Calculated properties

We ran DFT (r2SCAN) on NaAgMnTe2 (space group Cm) (at 1.5 GPa) and found that its average volume per atom is 26.3 Å³/atom.

We ran DFT-PBEsol on SnInCuCo3 (space group P3m1) and found that its average volume per atom is 13.3 Å³/atom.

We ran DFT-PBEsol on Au7Pt3 (space group Amm2) and found that its average volume per atom is 16.3 Å³/atom.

We ran DFT (LDA) on PdBaAs (space group P-6m2) and found that its average volume per atom is 24.7 Å³/atom.

When Cd4SSe2Te (space group P-4m2) is calculated with PET-OMAD-S+D3(BJ) (machine-learned potential), the average volume per atom is 27.7 Å³/atom.

When In4AgCo2Ti4 (space group P2/m) (biaxially strained by +1.2% in the (001) plane) is calculated with DFT-PBEsol, the average volume per atom is 17.4 Å³/atom.

When SnCdPb2S4 (space group P4mm) is calculated with PET-OMat-S (machine-learned potential), the average volume per atom is 25.3 Å³/atom.

When NiAg2Cu4 (space group R3m) (at 15 GPa) is calculated with DFT-PBEsol, the average volume per atom is 11.9 Å³/atom.

When Ti2ZnRh5 (space group I4/mmm) is calculated with BEEF-vdW, the average volume per atom is 14.4 Å³/atom.

When Ru3SrBa2O9 (space group R-3m) is calculated with CHGNet 0.3.0 (machine-learned potential), the average volume per atom is 14.1 Å³/atom.

When C3H20N4S10 (space group Fmm2) (under an applied pressure of 0.5 GPa) is calculated with MACE-MPA-0+D3(BJ) (machine-learned potential), the average volume per atom is 12.9 Å³/atom.

When RuScHf (space group Pmmm) is calculated with DFT-PBEsol, the average volume per atom is 18.2 Å³/atom.

We ran DFT-PBEsol on Al3B4N7 (space group R3m) and found that its average volume per atom is 7.8 Å³/atom.

We ran PET-OMAD-S+D3(BJ) (machine-learned potential) on Sb2Se2Te (space group R-3m) and found that its average volume per atom is 26.3 Å³/atom. When Sb2Se2Te (R3m) is measured, the volume is 28.79 Å³/atom (diffraction).

We ran PBEsol+U on Li2MnCl4 (space group I-4) (spins parallel) and found that its average volume per atom is 23.6 Å³/atom.

When GaTi4C2O (space group P-6m2) is calculated with r²SCAN+rVV10, the average volume per atom is 11.7 Å³/atom.

We ran DFT-PBEsol on GaPdRhNi (space group F-43m) and found that its average volume per atom is 13.0 Å³/atom.

We ran rVV10 on CoMn2Ge (space group P4/mmm) (biaxially strained by +3% in the (001) plane) and found that its average volume per atom is 12.6 Å³/atom.

When KUO3 (space group Pm-3m) is calculated with hybrid DFT (HSE06), the average volume per atom is 15.8 Å³/atom.

When GaNbF3 (space group Pm-3m) is calculated with DFT (LDA), the average volume per atom is 14.3 Å³/atom.

When Ni2Mo2W (space group I4mm) is calculated with DFT-PBEsol, the average volume per atom is 13.4 Å³/atom.

When Fe6BP2 (space group P-62m) (ferromagnetic) is calculated with DFT (r2SCAN), the average volume per atom is 10.4 Å³/atom.

When InAlPSb (space group P21/m) is calculated with DFT-PBEsol, the average volume per atom is 22.1 Å³/atom.

When InAsS4 (space group I-4) is calculated with hybrid DFT (HSE06), the average volume per atom is 27.1 Å³/atom.

We ran DFT-PBEsol on Cs4ZnCdSb2H2 (space group Pm) (-0.5% uniaxial strain along [001]) and found that its average volume per atom is 35.8 Å³/atom.

When MgPb2SSe2 (space group Cmc21) is calculated with PET-OMat-S (machine-learned potential), the average volume per atom is 28.3 Å³/atom.

When AlCr2YO6 (space group R3) (50% unlike-species pairs, R3 ordering) is calculated with DFT-PBEsol (remark: not the ground state), the average volume per atom is 10.1 Å³/atom.

We ran hybrid DFT (HSE06) on A15 CoV3 (ε_[001] = -3%, uniaxial) and found that its average volume per atom is 11.9 Å³/atom.

When Ag2SrBaP2 (space group P-3m1) is calculated with B3PW91, the average volume per atom is 24.9 Å³/atom.

When CdCuAgSiS4 (space group I-4) is calculated with GAM, the average volume per atom is 22.0 Å³/atom.

We ran DFT-PBEsol on Mo2WTiSi2Ge6 (space group Imm2) and found that its average volume per atom is 14.6 Å³/atom.

We ran hybrid DFT (HSE06) on Rh3P2 (space group P-4m2) and found that its average volume per atom is 13.6 Å³/atom.